Calculated properties

Compound & Symmetry & System & Functional & Driving force to decompose in water at pH 7 and 1.23 V [eV per atom] & Share of its atoms other than O and H that dissolve or leave as gas at pH 7 and 1.23 V [%] & Volume of the solids with oxygen that it turns into at pH 7 and 1.23 V, over its own \\
\hline
LiHgAl3Si3O12 & P-1 & pH: 7 & a Pourbaix diagram (r2SCAN, with tabulated energies of ions and oxides) & 0.10 & 25 & 1.0 \\
monoclinic RbKNa$_{2}$Bi$_{2}$Si$_{2}$O$_{7}$(CO$_{3}$)$_{2}$ & P2 & pH: 7 & a Pourbaix diagram (r2SCAN+rVV10, with tabulated energies of ions and oxides) & 0.16 & 70 & 0.3 \\
triclinic Mo$_{7}$Si$_{15}$BAsO$_{48}$ & P1 & pH: 7 & a Pourbaix diagram (r2SCAN+U, with tabulated energies of ions and oxides) & 0.32 & 100 & 0.0 \\
tetragonal SrCaO$_{2}$ & P4/mmm & pH: 7 & a Pourbaix diagram (r2SCAN, with tabulated energies of ions and oxides) & 0.92 & 100 & 0.0 \\
hexagonal NbSe$_{2}$ & P$\bar{6}$2c & pH: 7 & a Pourbaix diagram (r2SCAN+rVV10, with tabulated energies of ions and oxides) & 4.43 & 67 & 0.6 \\
tetragonal Cu$_{15}$Sb$_{4}$BTe$_{20}$ & I$\bar{4}$ & pH: 7 & a Pourbaix diagram (r2SCAN, with tabulated energies of ions and oxides) & 2.89 & 50 & 0.5 \\
triclinic Gd$_{7}$Cu$_{16}$ZnO$_{32}$ & P1 & pH: 7 & a Pourbaix diagram (r2SCAN+U, with tabulated energies of ions and oxides) & 0.08 & 33 & 0.5 \\
trigonal TlCa$_{3}$InTe$_{4}$ & P$\bar{3}$m1 & pH: 7 & a Pourbaix diagram (r2SCAN, with tabulated energies of ions and oxides) & 3.56 & 70 & 0.3 \\